formula, space group, system, measured, functional, volume per atom [Å³/atom]
antifluorite Be2Si, -, -, -, r2SCAN, 12.3
orthorhombic ScTaO4, No. 36, -, -, MACE-MPA-0+D3(BJ) (machine-learned potential), 12.8
SrGaAl2Si, P-3m1, -1% uniaxial strain along [1-100], -, PBE, 23.5
rhombohedral Bi2Te2S, No. 166, +1.2% isotropic strain within the (0001) plane, unstrained Bi2Te2S (R-3m): volume 32.29 Å³/atom (diffraction), PET-OMAD-S+D3(BJ) (machine-learned potential), 29.1
rhombohedral LuYSc2O6, No. 155, -, -, PBE, 12.7
orthorhombic Ta2O5, No. 65, -, Ta2O5 (Pmmm): volume 12.73 Å³/atom (diffraction), PBEsol, 13.8
tetragonal V2O5, No. 139, -, "V2O5 (Pmmn): volume 12.80 Å³/atom (292 K, diffraction)", PBE, 15.6
orthorhombic FeNiB2, No. 74, +4.5% isotropic strain within the (001) plane, -, SevenNet-l3i5 (machine-learned potential), 8.5
SnGe3Si2N8, Pm, +1.6% uniaxial strain along [010], -, SevenNet-0 (machine-learned potential), 12.8
Cs2Sn2Cl3Br3, P-4m2, -, -, PET-OMat-S (machine-learned potential), 38.6
CsCl-type RuAl, -, under an applied pressure of 6 GPa, RuAl (Pm-3m) at ambient pressure: volume 13.39 Å³/atom (diffraction), PET-OMat-S (machine-learned potential), 13.2
D022 TaAl3, No. 139, -, "volume 15.75 Å³/atom (293 K, diffraction)", MACE-MPA-0 (machine-learned potential), 15.3